crystal; symmetry; method; result; lab value
BeB2C4; Cm, no. 8; r2SCAN meta-GGA; volume 8.1 Å³ per atom; -
Gd2OsB6; Pmma, no. 51; DFT (PBE); net magnetic moment 1.56 μB per atom; -
RbMg2HTe2; P4/mmm; r2SCAN+rVV10; bulk modulus 29 GPa; -
K2MgNiF6; P4/mmm; r2SCAN+rVV10; calculated band gap 3.37 eV; -
CsRbO; Pmmn, no. 59; r2SCAN+rVV10; volume 28.8 Å³ per atom; -
Ge; I4/mmm, no. 139; r2SCAN meta-GGA; volume 20.5 Å³ per atom; Ge (Fd-3m): volume 22.63 Å³/atom (diffraction)
tetragonal BiOBr; P4/nmm; r2SCAN+D4; net magnetic moment 0.00 μB per atom; -
Ba4AlSbO8; Cmmm, no. 65; r2SCAN meta-GGA; "density 6.38 g/cm³; energy above competing phases -3 meV/atom; cohesive energy 5.42 eV/atom"; -
Y3BiO4Br4; P4mm; r2SCAN meta-GGA; "Debye mean of the sound speeds 1.90 km/s; highest sound speed in any direction 4.94 km/s; lowest sound speed in any direction 1.42 km/s; acoustic impedance of a polycrystal 18.5 MRayl; least lattice thermal conductivity at 300 K by Cahill's model 0.51 W/(m K)"; -
PbICl; Pnma, no. 62; HSEsol; formation energy -0.96 eV per atom; -
Fe2O3; Cmc2_1, no. 36; r2SCAN+U; net magnetic moment 0.00 μB per atom; Fe2O3 (γ): saturation moment per atom 0.472 μB (4.2 K)
rhombohedral PbZrO3; R3c, no. 161; vdW-DF-cx; volume 14.2 Å³ per atom; PbZrO3 (Pbam): volume 14.25 Å³/atom (300 K, diffraction)
Lu4Hf3O12; P-1; r2SCANh; volume 12.6 Å³ per atom; -
Ag2Sr9As2S7; R-3m, no. 166; DFT (PBE); formation energy -1.74 eV per atom; -
K2PdPo2; Immm, no. 71; r2SCAN meta-GGA; "density 5.70 g/cm³; energy above competing phases -11 meV/atom; cohesive energy 2.81 eV/atom"; -
B2 CsCl; -; an optimally tuned hybrid (PBE-based, with a spin-orbit correction); calculated excess of the least direct gap over the band gap, by the optimally tuned hybrid 0.00 eV; -